DFT results

Formula  Symmetry  System  Theory  Remark  Theoretical band gap [eV]  experimental value
Ti2AgAu  Pmm2  superlattice with 3/3 periodicity  PBEsol+DMFT  -  0.0  -
MnFeNi4GaSi  P4/mmm  superlattice with 1/1 periodicity  HSE06 hybrid DFT  -  0.0  -
FeCoNi2  P4/mmm  -  AM05  -  0.0  -
InGa3PNAs2  Pmm2  1 + 1 superlattice  rMS-RPBEl  -  0.0  -
Zr2MnZn  P4/mmm  -  AM05  -  0.0  -
NbSeS  P3m1  superlattice with 3/3 periodicity  r2SCAN+rVV10  -  0.0  -
RuRhCo  Pmm2  -  DFT (PBEsol)  -  0.0  -
gamma′-Pt3Al  -  -  optPBE-vdW  -  0.0  -
TaFeNi2  P4/mmm  -  DFT (PBEsol)  -  0.0  -
NaYbSe2  P6_3/mmc  -  HSE06 hybrid DFT  4f levels left out  2.7  NaYbSe2 (R-3m): optical gap = 1.9 eV (roughly, at an unstated temperature, by optical absorption)
Li2Au2Ni  P4/mmm  superlattice with 1/1 periodicity  BEEF-vdW  -  0.0  -
MgPbP2  I-42d  -  HSE06 hybrid DFT  -  1.1  -
TaNbS4  R3m  1 + 1 superlattice  HSE06+D3(BJ)  -  0.0  -
Zn2SeS  P4/nmm  superlattice with 4/4 periodicity  DFT-LDA  -  0.0  -
CdSiP2  I-42d  -  HSE06 hybrid DFT  -  2.0  band gap = 2.1 eV (chalcopyrite, 300 K)
AgPtCu2  P2/m  superlattice with 1/1 periodicity  DFT (PBEsol)  -  0.0  -